According to r2SCAN meta-GGA, MoRu3Al2 (space group P4/mmm) has a density of 9.120 g/cm3, a ⟨d$_{NN}$⟩ of 2.600 Å, a unit cell dimension a of 3.002 Å, a cell parameter along the c axis of 9.152 Å and a mean bond length between the Al site and its 8 nearest neighbours of 2.601 Å.
According to DFT (PBEsol), Al$_{2}$Se$_{4}$Te (space group I4/m) (at 1.5 GPa) has a mean atomic volume of 23.8 Å^3/atom.
At the MACE-MPA-0 (machine-learned potential) level, ScAuGe (scandium gold germanide) (space group P6$_{3}$mc) (-1% uniaxial strain along [11-20]) shows an E$_{strain}$ of 0.561 meV per atom and a tension-positive uniaxial stress of -0.948 GPa.
According to PET-OMAD-S (machine-learned potential), GeInTe$_{2}$ (space group R$\bar{3}$m) (+1.5% biaxial strain in the (0001) plane) has a mean atomic volume of 27.7 Å^3/atom.
According to DFT-LDA, intermetallic HfAu$_{4}$ (space group I4/m) (+1% uniaxial strain along [001]) has a lowest zone-centre optic mode frequency (negative when imaginary) of 92.55 cm-1.
According to PBEsol+D3, fcc aluminum (-3.6% uniaxial strain along [111]) has an in-plane ρλ product of 4.930 10⁻¹⁶ Ω m² and a c-axis resistivity–mean free path product of 5.340 10⁻¹⁶ Ω m².
At the N12-SX level, ordered Sn$_{0.25}$Ge$_{0.75}$S (space group Pm) (on the lattice of SnGe3Se4) shows a calculated min. direct gap of 2.193 eV. In experiments on Sn0.25Ge0.75S (Pnma), the smallest direct gap is 1.43 eV (nanostructure, diffuse reflectance).
According to HSE06 hybrid DFT, intermetallic Sc$_{3}$Co$_{2}$Ga (space group P4/mmm) has a DOS within ~0.2 eV of E$_{F}$ of 0.337 states/eV per atom, a spin polarization near E$_{F}$ of 30.28 %, a G$_{H}$ of 70.84 GPa, an aggregate Young's modulus Y (VRH) of 167.4 GPa, a C$_{11}$ of 170.0 GPa and a C$_{12}$ of 39.91 GPa.
According to DFT (PBEsol), Ba$_{2}$SrZr$_{3}$O$_{9}$ (barium strontium zirconium oxide) (space group P3m1) has a lowest zone-centre optic mode frequency (negative when imaginary) of -110.3 cm-1, a mean electronic dielectric constant ε$_{∞}$ of 4.833, a directionally averaged long-wavelength refractive index of 2.198 and a birefringence n$_{∥}$ − n$_{⊥}$ relative to the optic axis of -0.002.
According to GW (G0W0 from r²SCAN), AgZnInSe$_{3}$ (silver zinc indium selenide) (space group Cm) (on the lattice of AgCdInSe3) has a calculated min. direct gap of 0.690 eV.
At the DFT (PBEsol) level, Ga$_{4}$SSe$_{2}$Te$_{3}$ (space group Cm) (remark: doubtful: the cell and its end members may not have kept one structure) shows an energy relative to the composition-weighted average of Ga$_{2}$S$_{2}$Se and Ga$_{2}$Te$_{2}$Se in their I41md forms of 4.854 meV per atom.
According to r2SCAN meta-GGA, CaPbCl$_{4}$ (calcium lead chloride) (space group P4/mmm) has a static dielectric constant κ of 17.6.
According to SevenNet-0 (machine-learned potential), BCl$_{2}$O$_{3}$RbZn$_{2}$ (space group R32) has a G$_{H}$ of 10.51 GPa, an aggregate Young's modulus Y (VRH) of 27.59 GPa, a C$_{11}$ of 77.67 GPa, a C$_{12}$ of 33.54 GPa, a C$_{13}$ of 15.16 GPa and a C$_{33}$ of 15.93 GPa.
According to DFT (PBEsol), aluminum arsenate (space group F$\bar{4}$3m) (remark: without LO-TO splitting) has an ω$_{max}$(Γ) of 1075 cm-1.
At the r2SCAN meta-GGA level, CsSrGaCl$_{6}$ (cesium strontium gallium chloride) (space group P312) shows a formation energy from the elements of -2.02 eV per atom.
According to B3PW91, orthorhombic zinc germanium nitride (space group Pna2$_{1}$) (+1.5% biaxial strain in the (001) plane) has a calculated min. direct gap of 3.447 eV. As measured, unstrained ZnGeN2 (Pna21) has a band gap of 3.2 eV (powder, diffuse reflectance at room temperature).
According to DFT-LDA, CGe$_{5}$Si$_{2}$ (space group Cmm2) (remark: without LO-TO splitting) has an ω$_{max}$(Γ) of 598 cm-1.
At the PET-OMat-S (machine-learned potential) level, Al$_{3}$As$_{2}$Sb (space group P31m) shows a formation energy from the elements of -0.34 eV per atom.
According to WC, intermetallic ScInGaAl (space group Pmmm) (remark: doubtful: it includes the strain energy of another functional's geometry) has a formation energy from the elements of -0.43 eV per atom.
At the DFT (PBEsol) level, AuClCs$_{2}$I$_{2}$Rb$_{2}$ (space group P2/m) shows a mean atomic volume of 46.1 Å^3/atom.
At the DFT (PBEsol) level, Mg$_{2}$STe$_{4}$Zn$_{3}$ (space group R3m) (remark: doubtful) shows a mean electronic dielectric constant ε$_{∞}$ of 7.316, an average κ$_{L}$ at 300 K of 2.125 W/m·K, a lattice thermal conductivity perpendicular to the c axis at 300 K of 2.186 W/m·K, a κ$_{ph}$ ∥ c at 300 K of 2.003 W/m·K, an average lattice thermal conductivity of the isotopically pure crystal at 300 K of 2.155 W/m·K and a directionally averaged long-wavelength refractive index of 2.705.
According to HSE06 hybrid DFT, BeCd$_{4}$Te$_{5}$ (beryllium cadmium telluride) (space group I$\bar{4}$) has a formation energy from the elements of -0.56 eV per atom.
At the DFT (PBEsol) level, intermetallic CsMg$_{4}$Bi$_{3}$ (space group P4/mmm) shows an incompressibility of 22 GPa.
According to r2SCAN meta-GGA, Li$_{2}$Se$_{2}$SnTe$_{2}$Zn (space group C2) has a mean atomic volume of 27.6 Å^3/atom.
According to DFT (PBEsol), intermetallic TiW$_{3}$ (space group Immm) has an e-ph coupling constant of 0.318 and a mean free path of electrons at 300 K of 10.15 nm.
According to r²SCAN+D3(BJ)-ATM, B$_{2}$NaNbO$_{6}$ (space group R$\bar{3}$) has a calculated energy gap of 3.82 eV.
According to DFT (PBEsol), ordered SnS$_{0.8}$Te$_{0.2}$ (space group C2/m) has a mean atomic volume of 25.0 Å^3/atom.
At the SOGGA level, ordered AuMg$_{0.5}$Zn$_{0.5}$ (space group P4/mmm) (on the lattice of Au2AgZn) shows a DOS within ~0.2 eV of E$_{F}$ of 0.246 states/eV per atom.
According to DD-r²SCANH, zinc-blende calcium telluride has a calculated energy gap of 4.62 eV. In the lab, CaTe (Fm-3m) shows an optical gap of 4.1 eV.
According to MACE-MPA-0 (machine-learned potential), MgCa$_{3}$O$_{4}$ (magnesium calcium oxide) (space group P$\bar{4}$3m) (remark: without LO-TO splitting) has an ω$_{max}$(Γ) of 438 cm-1.
At the DD-r²SCANH level, Ba2SrO3 (space group Immm) shows a calculated energy gap of 4.63 eV.
According to r2SCAN meta-GGA, ordered Sn$_{0.2}$Ge$_{0.8}$ (space group Imma) (-1.2% biaxial strain in the (100) plane) has a lowest zone-centre optic mode frequency (negative when imaginary) of 51.01 cm-1.